Calculated properties

Formula & Space group & System & Theory & Result & experiment \\
\hline
tetragonal MnCo$_{7}$ & P4/mmm & (001) plane strained biaxially by +3% & r²SCAN+rVV10 & net magnetic moment 2.04 μB per atom & - \\
trigonal ordered Mg$_{0.5}$Zn$_{0.5}$O & P3m1 & - & DFT-PBE & bulk modulus 122 GPa & - \\
perovskite potassium nickel trifluoride & - & ε$_{biax}$ = +3% in the (001) plane, all other strains zero & DFT-PBE & mean distance to the nearest neighbour 2.231 Å; shortest distance from K to its first shell of neighbours 2.914 Å; longest distance from K to its first shell of neighbours 2.957 Å & - \\
orthorhombic GaB$_{3}$N$_{2}$P$_{2}$ & Pmm2 & - & rVV10 & lattice constant a 3.075 Å; lattice constant b 6.805 Å; lattice constant c 5.374 Å; density 2.837 g/cm³; mean distance to the nearest neighbour 1.621 Å & - \\
orthorhombic PtNiSi$_{2}$ & Pmc2$_{1}$ & cell parameters taken from PtPdSi$_{2}$ & LDA (VWN) & density of states within about 0.2 eV of the Fermi level 0.314 states/eV per atom & - \\
HfSn$_{3}$S$_{8}$ & - & two-dimensional (2D) nanosheet, biaxially strained in plane by +2% & DFT-PBE & electron affinity 5.99 eV & - \\
monoclinic Sc$_{2}$InN$_{3}$ & C2/m & [001] axis strained uniaxially by +1.5% & DFT-PBEsol & longest distance from In to its first shell of neighbours 2.350 Å; mean transverse strain -0.327 % & - \\
rhombohedral LiNbSe$_{3}$ & R$\bar{3}$c & at 4 GPa & DFT-PBE & density of states within about 0.2 eV of the Fermi level 0.155 states/eV per atom & - \\
trigonal PbGe$_{7}$ & P3m1 & [0001] axis strained uniaxially by +1% & SevenNet-0 (machine-learned potential) & volume 26.3 Å³ per atom & - \\
rhombohedral B$_{13}$N$_{2}$ & - & - & PET-MAD-S 1.6 (machine-learned potential) & volume 7.1 Å³ per atom & volume = 7.00 Å³/atom (297 K, diffraction) \\
orthorhombic ordered Mg$_{0.6}$Cd$_{0.4}$O & Immm & - & DFT-PBE & hole mass (harmonic mean over directions) 1.540 m_e & - \\
trigonal GeBiSb$_{3}$Te$_{7}$ & P3m1 & (0001) plane strained biaxially by -0.75% & r²SCAN+rVV10 & strain normal to the (0001) plane 0.834 % & - \\